compound	space group	case	lab value	theory	remark	result
Sn-containing Si(001) in equilibrium with a reservoir of F at Δμ = −0.23 eV	-	-	-	VASP (PBE)	-	clearing potential -0.626 eV; mean surface stress 0.238 N/m; distance to a phase boundary 0.15 eV; segregation energy -0.170 eV
defective WSe<sub>2</sub> monolayer with 2 extra O, 1 extra H and 1 missing Se (model 215566)	-	-	-	our DFT code (PBEsol)	-	energy from the start -0.23 eV
CsCu<sub>4</sub>Si<sub>2</sub>Sr	P6<sub>3</sub>/mmc	-	-	r2SCAN+rVV10	-	volume 21.5 Å³/atom
2H-SiC drift region with a thickness of 10 µm and a doping level of 7 × 10¹⁵ cm⁻³	-	-	-	GGA-PBEsol	-	energy above the binaries 0.6 meV per atom
220 °C-grown CuBr + 35% CuI alloy (anion share 1, Li dopant at 10^17.5 atoms/cm³)	-	-	-	VASP (PBEsol with hybrid band edges)	-	log10 of the holes per cm³ 17.85; acceptor level 0.207 eV; log10 of the compensating charge per cm³ 17.97; supersaturation -0.412 eV
(001) stannite Cu<sub>2</sub>SiTe<sub>4</sub>Zn surface	-	against: TiO2	-	HSE06, with the vacuum from r2SCAN+rVV10	-	ionisation energy by HSE06 4.77 eV; electron affinity by HSE06 3.74 eV
AlIn<sub>3</sub>Sb<sub>4</sub> system under study	-	-	-	VASP (mBJ)	-	log10 of the direct electron Auger coefficient Cn -29.28 cm⁶/s; log10 of the direct hole Auger coefficient Cp -29.19 cm⁶/s; height of the lowest X or L valley 0.324 eV
nitrogen-doped ZnTe with a dopant concentration of 10^16.89 cm⁻³, grown at 1000 °C and anion share 0.31	-	-	-	VASP (PBEsol)	-	log10 of the holes per cm³ 18.61; log10 of the compensating charge per cm³ 14.15; supersaturation -0.343 eV
Be<sub>2</sub>F<sub>5</sub>Rb	P321	-	-	r²SCAN	-	net magnetic moment 0.00 μB/atom
Ru Σ7(21-30) with B	-	-	-	VASP (PBEsol)	-	segregation energy -2.52 eV per solute; embrittling potency -0.347 eV per solute; segregation energy of the least bound solute -2.52 eV; boundary expansion 0.358 Å
cubic perovskite BaFeO<sub>3</sub>	-	-	saturation moment per atom = 0.7 μB (cubic perovskite, powder, in a saturating field, magnetisation)	r2SCAN+U	-	net magnetic moment 0.80 μB/atom
AlNa<sub>3</sub>O<sub>3</sub>	C2/m	-	-	r²SCAN	-	density 2.65 g/cm³; energy above competing phases 32 meV/atom; cohesive energy 4.40 eV/atom
Ca<sub>3</sub>Se<sub>4</sub>Sn	I4<sub>1</sub>32	-	-	r²SCAN	-	net magnetic moment 0.00 μB/atom
(100) CsTe<sub>6</sub>Th<sub>2</sub> surface	Amm2	-	-	GGA-PBE	-	surface energy 0.24 J/m2
CoAuSn2	P-3m1	(01-11) surface, no spin	-	r2SCAN+rVV10	-	work function 4.57 eV
(110) CuPd<sub>2</sub>Sb surface	Fm-3m	-	-	GGA-PBE	-	work function 4.70 eV
RbRh2BiSb	I4mm	-	-	GGA-PBE	-	volume 27.8 Å³/atom
four-coordinate vacancy with Nb and Mg neighbors in HfO<sub>2</sub> (Δμ(O) = −1.8 eV)	-	-	-	VASP (PBEsol, Makov-Payne)	-	depth of the first electron 1.52 eV; optical depth of the first electron 2.45 eV; correlation energy U 0.496 eV
cubic GaN, doped with 10^15 cm⁻³ Mg and 10^19 cm⁻³ In, grown at 860 °C with anion share 1 and 10^0 bar of hydrogen, annealed at 850 °C	-	-	-	VASP (PBEsol with hybrid band edges)	hydrogen from H2 or its compound with the anion, whichever gives it the lower chemical potential	acceptor level 0.127 eV
O<sub>6</sub>PaRe	Fd-3m	-	-	r²SCAN	-	net magnetic moment 0.00 μB/atom
(110) Ca<sub>2</sub>Ir surface	Fm-3m	-	-	GGA-PBE	-	surface energy 0.74 J/m2
(110) AgAl<sub>5</sub>S<sub>8</sub> surface	F-43m	-	-	the study of adsorption in HSE06 (starting from r2SCAN+rVV10's structures)	-	adsorption energy of CO by HSE06 -0.70 eV
Eu2O2Te	I4/mmm	-	-	r²SCAN	-	density 7.27 g/cm³; energy above competing phases 5 meV/atom; cohesive energy 5.15 eV/atom; states at Fermi level 1.03 per eV per atom
PaNiSb2	P4/nmm	(001) surface	-	PET-MAD, on a structure that it relaxed and DFT didn't	-	adsorption energy of H by a learned potential, which relaxed the structure -0.26 eV; adsorption energy of CO by a learned potential, which relaxed the structure -1.80 eV; adsorption energy of H less that of CO by a learned potential, which relaxed the structure 1.54 eV